Within LDA, MgCd5S3Se3 in P3m1, #156 (remark: doubtful: it includes the strain energy of another functional's geometry) is found to have a formation energy of -0.69 eV per atom.
Within r2SCAN+D4, Ga4Sb3Bi in Cc, #9 (remark: doubtful: it includes the strain energy of another functional's geometry) is found to have a formation energy of -0.14 eV per atom.
Within PET-OMat-S (machine-learned potential), B6AlSb7 in Cm, #8 is found to have a formation energy of 0.38 eV per atom.
Within PBE, Sm2CrB2 in P42/mnm, #136 is found to have a formation energy of 0.04 eV per atom.
WZrS4 in P-6m2, #187 was studied in PBEsol (remark: doubtful: it includes the strain energy of another functional's geometry), where its formation energy equals -1.08 eV per atom.
Within LDA, GaAlP2 in P-4m2 is found to have a formation energy of -0.50 eV per atom.
Hf9Zr in P-6m2, #187 was studied in PET-MAD-S 1.6 (machine-learned potential), where its formation energy equals 0.00 eV per atom.
NbMoC2 in P4/mmm, #123 was studied in PBEsol, where its formation energy equals -0.28 eV per atom.
RuNi3CuAl5 in P4mm, #99 was studied in revTPSS (remark: doubtful: it includes the strain energy of another functional's geometry), where its formation energy equals -0.59 eV per atom.
CaZn2PAs in P2/m was studied in PBE, where its formation energy equals -0.41 eV per atom.
ScMoC2 in P63/mmc, #194 was studied in PBEsol, where its formation energy equals -0.45 eV per atom.
KRbBi2F8 in P2/m, #10 was studied in WC, where its formation energy equals -2.77 eV per atom.
HfZrO4 in P-4m2, #115 was studied in PBEsol (remark: doubtful: it includes the strain energy of another functional's geometry), where its formation energy equals -3.52 eV per atom.
Within r2SCAN, Ga4PAs2Sb in Pm is found to have a formation energy of -0.37 eV per atom.
Within PBE+D4, TlAuP2 in R3m, #160 is found to have a formation energy of 0.30 eV per atom.
Within rSCAN, Ga5AlSb6 in Cm, #8 (remark: doubtful: it includes the strain energy of another functional's geometry) is found to have a formation energy of -0.24 eV per atom.
Within PBE, SrZrGe2Si2 in Imm2, #44 is found to have a formation energy of -0.29 eV per atom.
Within PW91, Ba2AlNbSe6 in P4/mmm (remark: doubtful: it includes the strain energy of another functional's geometry) is found to have a formation energy of -1.17 eV per atom.
Within LDA, NbPtSi2 in P4/mmm, #123 is found to have a formation energy of -0.55 eV per atom.
Within WC, ZrWTe8 in P422 (remark: doubtful: it includes the strain energy of another functional's geometry) is found to have a formation energy of -0.28 eV per atom.
HgScF4 in R-3m was studied in r2SCAN, where its formation energy equals -3.08 eV per atom.
Within PBEsol, Pt3Cd3In2 in Pmm2, #25 is found to have a formation energy of -0.19 eV per atom.
Within BLYP, TiCu in P-6m2 is found to have a formation energy of 0.08 eV per atom. As measured, TiCu (P4/nmm) has a formation enthalpy of -22.25 kJ/mol (calorimetry).
Zr2IrAuSn2 in R3m, #160 was studied in r2SCAN (remark: doubtful: it includes the strain energy of another functional's geometry), where its formation energy equals -0.85 eV per atom.